| compound | space group | method | cell volume per atom [Å³/atom] | expt. |
|---|---|---|---|---|
| AlSb (aluminum antimonide) | No. 166 | r2SCAN+D3(BJ) | 23.2 | AlSb (F-43m): volume = 28.86 Å³/atom (diffraction) |
| Si$_{2}$CGe | No. 160 | PET-OMAD-S (machine-learned potential) | 15.0 | - |
| TiNbMn$_{4}$ | No. 186 | DFT (LDA) | 12.1 | - |
| ThCr2Si2-type BaRu$_{2}$As$_{2}$ | - | DFT-PBE | 21.7 | - |
| Ga$_{2}$AlSbAs$_{2}$ | No. 156 | DFT-PBEsol | 24.9 | - |
| Sb$_{2}$SeSI$_{2}$ | No. 31 | DFT-PBEsol | 32.8 | - |
| TiNiSi | No. 129 | MACE-MPA-0 (machine-learned potential) | 13.4 | TiNiSi (Pnma): volume = 13.19 Å³/atom (diffraction) |
| SrCa$_{2}$F$_{6}$ | No. 164 | DFT-PBEsol | 14.2 | - |
| Ga3AlAs3Sb | Pmm2 | GFN1-xTB (tight binding) | 24.6 | - |
| Sc$_{2}$InN$_{3}$ | No. 164 | PET-OMAD-S+D3(BJ) (machine-learned potential) | 11.3 | - |
| ordered K$_{0.5}$Na$_{0.5}$TaO$_{3}$ | No. 146 | MACE-MPA-0+D3(BJ) (machine-learned potential) | 14.2 | - |
| CuPt-ordered InGaSb2 | R3m | DFT-PBEsol | 31.6 | - |
| chalcopyrite cadmium germanium phosphide | - | DFT-PBEsol | 22.2 | volume = 22.15 Å³/atom (diffraction) |
| Zn2PBr | P3m1 | DFT-PBEsol | 23.3 | - |
| CrWN$_{2}$ | No. 164 | PET-OMat-S (machine-learned potential) | 9.4 | - |
| Pd$_{8}$SnPb$_{3}$Ge$_{4}$ | No. 8 | DFT-PBE | 19.3 | - |
| Ni$_{2}$TiO$_{4}$ (nickel orthotitanate) | No. 227 | SevenNet-0 (machine-learned potential) | 10.7 | - |
| NiSi$_{2}$ (nickel disilicide) | No. 225 | DFT (LDA) | 12.7 | volume = 13.17 Å³/atom (diffraction) |
| ordered Ga$_{0.5}$Al$_{0.5}$N | No. 156 | RPBE | 11.4 | - |
| CsRbNa4B2O6 | Pmm2 | MACE-MPA-0 (machine-learned potential) | 14.7 | - |
| LiAlPI | R3m | DFT-PBE | 28.1 | - |
| LiGeSi | No. 160 | DFT-PBE | 19.2 | - |
| hexagonal FeGe | P6/mmm | PET-OMat-S (machine-learned potential) | 14.4 | FeGe (P213): volume = 12.89 Å³/atom (diffraction) |
| Ti$_{3}$GeO$_{8}$ | No. 156 | DFT-PBEsol | 23.4 | - |
| ZrB2 | Cmmm | PET-OMat-S (machine-learned potential) | 10.3 | ZrB2 (P6/mmm): volume = 10.18 Å³/atom (diffraction) |
| Zn2SnGeN4 | Pc | PET-OMAD-S+D3(BJ) (machine-learned potential) | 12.1 | - |
| Nb$_{2}$CTe | No. 44 | DFT-PBE | 16.5 | - |
| ordered Cd$_{0.75}$Zn$_{0.25}$Te$_{0.5}$Se$_{0.5}$ | No. 35 | DFT-PBE | 31.2 | - |
| HfZrCu | I4mm | PET-MAD-S 1.6 (machine-learned potential) | 18.9 | - |
| ordered CsYHgSe$_{0.5}$S$_{2.5}$ | No. 38 | DFT-PBEsol | 28.4 | - |
| cubic diamond (carbon) | - | DFT (LDA) | 5.5 | volume = 5.67 Å³/atom (diffraction) |
| Co$_{2}$Al$_{5}$ | No. 12 | DFT (LDA) | 13.2 | Co2Al5 (P63/mmc): volume = 13.67 Å³/atom (diffraction) |